DFT-r2SCAN predicts that α-AgSbS2 (space group C2/c) (+1.5% uniaxial strain along [001]) has a V/N of 24.3 Å3/atom. When unstrained AgSbS2 (C2/c) is measured, the volume is 23.17 Å³/atom (diffraction). LDA (VWN) gives a two-dimensional crystal of HfNbSe4 (remark: doubtful) a DOS within ~0.2 eV of EF of 0.434 states/eV per atom. PBE+U predicts that tetragonal Mg6CuMnO8 (space group P4/mmm, tetragonal) has a V/N of 9.8 Å3/atom. TPSS predicts that hexagonal HfSiC2 (space group P63mc, hexagonal) has a computed band gap of 1.11 eV. r²SCAN+rVV10 predicts that a two-dimensional crystal of Ge2SeTe (biaxially strained in plane by +1.5%) has a hole eff. mass (directional harmonic avg.) of 0.200 mₑ, a strain energy of 3.230 meV atom⁻¹ and a mean in-plane stress (σxx + σyy)/2 (negative in compression) of 1.648 N/m. r²SCAN+rVV10 predicts that trigonal GeBi2Ga2Te7 (space group P3m1, trigonal) (at a pressure of 6 GPa) has a lattice parameter a of 4.061 angstrom, a cell length c of 22.44 angstrom, a mass density of 7.895 g cm⁻³, a mean nearest-neighbour distance of 2.859 angstrom, a shortest Bi–neighbor distance in the first coordination shell of 2.993 angstrom and a maximum first-shell Bi–neighbour separation r_max of 3.167 angstrom. DFT-PBE gives GdInGa2O6 (space group Cm) a V/N of 13.0 Å3/atom. DFT-PBEsol predicts that a two-dimensional crystal of GeTe (biaxially strained in plane by +3%) has a conduction-band effective mass of 0.10 mₑ.